First-principles data

1. tetragonal PbTiO3 (P4mm): GW (G0W0 from PBE) calculated band gap 3.4 eV
2. Ga3AlAs4 (P3m1), at 4 GPa: HSEsol calculated band gap 1.5 eV; vs experiment: Ga0.75Al0.25As (alloy, F-43m): band gap = 1.81 eV (film, 300 K, direct, reflectivity)
3. monoclinic sodium lithium molybdenum oxide (NaLiMo2O4) (#12): DFT (PBE) calculated band gap 0.0 eV
4. hexagonal zirconium molybdenum nitride (ZrMoN2) (#187), under 7.5 GPa pressure: WC calculated band gap 0.0 eV
5. rutile germanium(IV) oxide: HSE06+D3(BJ) calculated band gap 3.5 eV; vs experiment: band gap = 4.6 eV (rutile, single crystal, spectroscopic ellipsometry)
6. TiGeSi2N4O2 (P1): HSEsol calculated band gap 4.0 eV
7. rhombohedral Ge3Si3N8 (#146), biaxially strained by -0.5% in the (0001) plane: DFT (PBE) calculated band gap 2.9 eV
8. monoclinic In6P4AsSb (#8): DFT (PBE) calculated band gap 0.0 eV
9. tetragonal intermetallic CuPt (#123), under 3 GPa pressure: DFT (PBE) calculated band gap 0.0 eV
10. orthorhombic lead aluminum niobium oxide (Pb2AlNbO6) (#25): DFT (PBEsol) calculated band gap 1.5 eV
11. Pb2ZrTiO6 (P4/mmm), on the lattice of Ba2ZrTiO6: r2SCAN meta-GGA calculated band gap 2.0 eV
12. tetragonal intermetallic Mn2CoPt (#123): DFT (PBEsol) calculated band gap 0.0 eV
13. gallium monosulfide, 2D slab: HSE06@PBE calculated band gap 3.1 eV
14. monoclinic BiSb3Se4Te2 (#6), biaxially strained by -1.5% in the (001) plane: PBE+D3(BJ) calculated band gap 0.3 eV
15. monoclinic tantalum vanadium molybdenum oxide (TaVMoO8) (#8): HSE06 hybrid DFT calculated band gap 2.3 eV
16. tetragonal Pb2CuTeO6 (#87), biaxially strained by -1% in the (001) plane: HSE06 hybrid DFT calculated band gap 2.9 eV
17. orthorhombic ZrP2S6 (#43): HSE06@PBE calculated band gap 3.2 eV
18. rhombohedral Cd4ZnS3Se2 (#160), biaxially strained by +0.8% in the (0001) plane: r2SCAN meta-GGA calculated band gap 1.1 eV
19. GaAl2 (I4/mmm), +1.6% uniaxial strain along [100]: DFT (PBE) calculated band gap 0.0 eV
20. WMoS2Se2, 2D slab: PW91 calculated band gap 1.5 eV
21. tetragonal barium lead niobium oxide (BaPbNb2O6) (#123), in the BaPbTi2O6 lattice: HSE06 hybrid DFT calculated band gap 0.0 eV
22. 2H-tungsten(IV) sulfide (#194): GW (G0W0 from LDA) calculated band gap 1.5 eV; vs experiment: band gap = 1.3 eV (single crystal, p-type)
23. orthorhombic Ti2NF2Cl (#47): HSEsol calculated band gap 0.0 eV
24. HfTi2NbN4 (Pmm2): DFT-LDA calculated band gap 0.0 eV